NiO (Fm-3m, no. 225)
functional: rVV10
second-order elastic constant C33: 337 GPa
second-order elastic constant C44: 61.1 GPa
second-order elastic constant C66: 61.1 GPa
measured: C44 = 105 GPa (NaCl-type, 296 K)

chalcopyrite ZnGeP2 (I-42d, no. 122)
functional: r2SCAN0
second-order elastic constant C33: 143 GPa
second-order elastic constant C44: 74.2 GPa
second-order elastic constant C66: 72.3 GPa

antifluorite Mg2Si
functional: rVV10
second-order elastic constant C33: 114 GPa
second-order elastic constant C44: 44.7 GPa
second-order elastic constant C66: 44.7 GPa
measured: C44 = 46.4 GPa (single crystal, 298 K, adiabatic)

Bi2Ga4O9 (Pbam, no. 55)
functional: r2SCAN+D3
second-order elastic constant C33: 226 GPa
second-order elastic constant C44: 69.4 GPa
second-order elastic constant C66: 78.7 GPa

ε-FeSi (P213, no. 198)
functional: revTPSS
second-order elastic constant C33: 451 GPa
second-order elastic constant C44: 176 GPa
second-order elastic constant C66: 176 GPa
measured: C44 = 139.2 GPa (single crystal, 6.5 K, ultrasonic pulse-echo)

crocoite (PbCrO4)
functional: LAK
second-order elastic constant C33: 72.2 GPa
second-order elastic constant C44: 25.9 GPa
second-order elastic constant C66: 15.6 GPa

tongbaite (Cr3C2)
functional: DFT-r2SCAN
second-order elastic constant C33: 411 GPa
second-order elastic constant C44: 206 GPa
second-order elastic constant C66: 219 GPa

hexagonal close-packed Tm
functional: DFT-HSE06
remark: perhaps far from converged in the k-mesh
second-order elastic constant C33: 101 GPa
second-order elastic constant C44: 35.6 GPa
second-order elastic constant C66: 31.9 GPa
measured: C33 = 81.5 GPa (ultrasonic velocities at room temperature), C44 = 28.2 GPa (ultrasonic velocities at room temperature)

CsMnBr3 (P63/mmc, no. 194)
functional: optB88-vdW
second-order elastic constant C33: 42.4 GPa
second-order elastic constant C44: 4.7 GPa
second-order elastic constant C66: 10.6 GPa
measured: C33 = 39.3 GPa (single crystal, 298 K, ultrasonic phase comparison), C44 = 2.9 GPa (single crystal, 298 K, ultrasonic phase comparison)

CaGeO3 perovskite (Pnma, no. 62)
functional: DFT-HSE06
second-order elastic constant C33: 352 GPa
second-order elastic constant C44: 134 GPa
second-order elastic constant C66: 150 GPa

rock-salt AgCl (Fm-3m, no. 225)
functional: revPBE+D3
second-order elastic constant C33: 73.9 GPa
second-order elastic constant C44: 3.5 GPa
second-order elastic constant C66: 3.5 GPa
measured: C44 = 6.25 GPa (NaCl structure, single crystal, 298 K)

chalcopyrite CuAlS2
functional: BLYP
second-order elastic constant C33: 102 GPa
second-order elastic constant C44: 49.0 GPa
second-order elastic constant C66: 47.5 GPa